DFT results

formula & symmetry & system & method & remark & result & expt. \\
\hline
diamond cubic Si & - & - & r²SCAN & - & mean atomic volume 20.1 Å³ per atom & volume = 20.02 Å³/atom (298 K, diffraction) \\
CaFeCoB$_{6}$ & Imm2, #44 & - & r²SCAN & - & net magnetization 0.00 μB per atom & - \\
YThB5 & P21/c & - & r2SCAN, at 300 K with vibrations & - & phonon-corrected volume V at 300 K from the r2SCAN meta-GGA 13.10 Å³ per atom & - \\
Sb$_{4}$TeSe$_{5}$ & P2$_{1}$/m, #11 & - & r2SCAN+rVV10 & - & B$_{0}$ 26 GPa & - \\
NaHfS2 & P63/mmc & - & r2SCAN, from the Fermi surface & - & average plasma frequency (r2SCAN) 1.40 eV & - \\
Ir2SnSb4Te & Pnnm & temperature: 900 & scattering in proportion to the density of states in r2SCAN with spin-orbit coupling & - & S (undoped, T = 900 K, τ⁻¹ ∝ DOS) 248 μV/K & - \\
Th3P4-type Ti$_{3}$N$_{4}$ & - & (321) face & r²SCAN & - & surface energy per unit area 1.57 J m-2 & - \\
LiTlPbO$_{4}$ & Imma, #74 & - & HSE06 & - & computed min. direct gap 1.97 eV & - \\
TiTaVO$_{6}$ & P$\bar{4}$2$_{1}$m, #113 & - & r²SCAN & the magnetic order is undecided & largest site-resolved magnetic moment 1.48 Bohr magnetons; μ_0M_s 0.24 T; energy of the lowest non-ferromagnetic order relative to the ferromagnetic state -1 meV per magnetic atom & - \\
Sn$_{23}$O$_{44}$ & C2/m, #12 & - & r²SCAN & - & mean atomic volume 12.6 Å³ per atom & - \\
ZrSiS & P4/nmm, #129 & - & r²SCAN & - & net magnetization 0.00 μB per atom & - \\
Zn$_{2}$SiAs$_{2}$Se & I$\bar{4}$m2, #119 & - & r²SCAN & - & volumetric mass density 4.90 g/cm^3; energy above the convex hull of competing phases 37 meV per atom; cohesive energy E$_{c}$ 3.08 eV atom⁻¹ & - \\
Sc$_{2}$ZrC$_{4}$ & P4/mmm, #123 & - & r²SCAN & - & net magnetization 0.00 μB per atom & - \\
BaCa$_{2}$WO$_{6}$ & R3, #146 & - & r2SCAN+U & - & B$_{0}$ 114 GPa & - \\
Li$_{2}$MgSc$_{4}$Ge$_{2}$Si$_{6}$O$_{24}$ & P$\bar{1}$, #2 & - & HSE06 & - & computed VBM–CBM gap 6.23 eV & - \\
Li$_{3}$MgNiO$_{2}$F$_{3}$ & P2/m, #10 & (100) face & r²SCAN & - & surface energy per unit area 0.59 J m-2 & - \\
CaLuHf$_{2}$N$_{4}$ & P2/m, #10 & - & r²SCAN & - & computed VBM–CBM gap 0.00 eV & - \\
MgZnNI & Pbca & temperature: 300 & Boltzmann equation in PET-MAD, on a structure that the potential relaxed and DFT didn't & - & isotropic average of the lattice thermal conductivity κ$_{l}$ at 300 K from MLP-based BTE calculations 1.44 W/(m·K); lattice thermal conductivity (LTC) along the highest-LTC direction, MLFF-based BTE, 300 K 1.74 W/(m·K); lattice thermal conductivity along the least conductive direction at 300 K (BTE, machine-learned potential) 1.24 W/(m·K); highest-to-lowest directional ratio of lattice thermal conductivity κ$_{l}$ at 300 K obtained by solving the BTE with a machine learning potential (MLP) 1.40; mean phonon thermal conductivity κ$_{ph}$ at 300 K for isotopically pure material (Boltzmann transport, machine-learned force field) 1.46 W/(m·K); average phonon broadening relative to mode frequency at 300 K from the BTE with a machine-learning force field 3.01 % & - \\
delafossite LaCuO$_{2}$ & - & temperature: 300 & Boltzmann equation in the hybrid HSE06 & - & orientationally averaged κ$_{ph}$ at T = 300 K from the BTE with HSE06 force constants 17.97 W/(m·K); lowest principal lattice thermal conductivity (LTC) at 300 K from an HSE06 phonon BTE calculation 14.45 W/(m·K); HSE06 Boltzmann-transport lattice thermal conductivity anisotropy (highest/lowest direction) at 300 K 1.73; phonon ⟨Γ/ω⟩ at 300 K (HSE06, BTE) 2.61 %; wave-like tunneling fraction of κ$_{L}$ at 300 K from the Boltzmann transport equation with HSE06 0.89 % & - \\
LaAlN2 & Pbca & - & HSE06 & - & mean atomic volume 14.2 Å³ per atom & - \\
α-PbO2 & Pbcn & - & r²SCAN & - & ΔH$_{f}$ -0.96 eV atom⁻¹ & formation enthalpy = -265.77 kJ/mol (α, orthorhombic, 298 K) \\
ThSe & Fm-3m & - & r²SCAN & - & G-modulus 30 GPa; Young's modulus 82 GPa & - \\
K$_{2}$NiF$_{5}$ & Pnma, #62 & - & r2SCAN+U & - & B$_{0}$ 43 GPa & - \\
Ru$_{2}$Ir$_{2}$BeSi$_{2}$ & Pnma, #62 & - & r²SCAN & - & mean atomic volume 12.4 Å³ per atom & - \\